compound & symmetry & case & experiment & theory & remark & ω_max(Γ) [cm-1] \\
\hline
zirconia & #137 & - & highest zone-centre phonon 648 cm⁻¹ (tetragonal, powder, Raman spectroscopy) & DFT (PBE) & without LO-TO splitting & 621 \\
niobium arsenide & #109 & +1.5% uniaxial deformation along [100] & unstrained NbAs (non-centrosymmetric body-centred tetragonal (NbAs type), I41md): highest zone-centre phonon 268.2 cm⁻¹ (single crystal, 300 K, polarized micro-Raman) & PET-OMat-S+D3(BJ) (machine-learned potential) & without LO-TO splitting & 286 \\
YZr3 & #221 & - & - & DFT (PBE) & without LO-TO splitting & 162 \\
Be2Ge & Fm-3m & +1.5% biaxial strain in the (110) plane & - & DFT (PBEsol) & without LO-TO splitting & 381 \\
CsCl-type ruthenium monosilicide & #221 & under 3 GPa pressure & - & DFT (r2SCAN) & without LO-TO splitting & 247 \\
Lu2MnAlO6 & P4/mmm & - & - & PET-OMat-S (machine-learned potential) & without LO-TO splitting & 805 \\
Sb2Se2Te & - & sheet, +1.5% in-plane biaxial strain & - & SevenNet-0 (machine-learned potential) & without LO-TO splitting & 167 \\
Cu2OSe & #156 & - & - & MACE-MPA-0 (machine-learned potential) & without LO-TO splitting & 428 \\